Q: What does EAM (force field) give for Fe2Ni5 in C2/m?
A: The volume is 11 Å³ per atom.

Task: estimate the PET-OMAD-S (machine-learned potential) result for AlTiSiN in P63mc.
Answer: volume 12 Å³ per atom

Q: What does GGA-PBEsol give for AlB2-type BaGa2 in P6/mmm?
A: The volume is 28 Å³ per atom.

Q: What does HSE give for Mg2SeTe in P3m1?
A: The volume is 30 Å³ per atom.

Q: What does PET-MAD-S 1.6 (machine-learned potential) give for CdGaPt2 in Fmmm?
A: The volume is 16 Å³ per atom.

Q: What does PET-MAD-S 1.6 (machine-learned potential) give for BeCd2Te3 in Cmc21?
A: The volume is 30 Å³ per atom.

Q: What does HSE give for K2MgS4Sn in I-42m?
A: The volume is 26 Å³ per atom.

Task: estimate the LDA result for Br6GeSn2 in P-31m.
Answer: volume 30 Å³ per atom

Task: estimate the HSE result for AsBGa2N2 in Imm2.
Answer: volume 12 Å³ per atom

Q: What does PET-OMAD-S (machine-learned potential) give for AsLa4PSe2 in C2?
A: The volume is 28 Å³ per atom.

Task: estimate the r²SCAN result for MoCo5 in P-62m (remark: doubtful).
Answer: volume 11 Å³ per atom

Q: What does TM give for Al3AsGaPSb2 in Cm?
A: The volume is 25 Å³ per atom.

Task: estimate the r²SCAN result for Po in R-3m (remark: doubtful).
Answer: volume 37 Å³ per atom
In experiments on it, the volume is 36.61 Å³/atom (diffraction).

Q: What does HSE give for chalcopyrite As2CdSi?
A: The volume is 24 Å³ per atom.

Q: What does PBEsol+D3(BJ) give for AgLi2PSe4 in I-42m?
A: The volume is 22 Å³ per atom.

Q: What does LC-ωPBE give for O8Pb2Zr3 in C2/m?
A: The volume is 16 Å³ per atom.